Calculated properties

Q: What does HSE06 give for PbCdCs2Br6 (Fm-3m) ((001) plane strained biaxially by +1%)?
A: The calculated band-gap energy is 2.60 eV.

Task: estimate the r²SCAN result for hafnium orthosilicate (HfSiO4) (P-6m2) ((10-10) plane strained biaxially by -2%).
Answer: cell volume per atom 22.6 Å3/atom
In experiments on unstrained HfSiO4 (I41/amd), the volume is 10.73 Å³/atom (diffraction).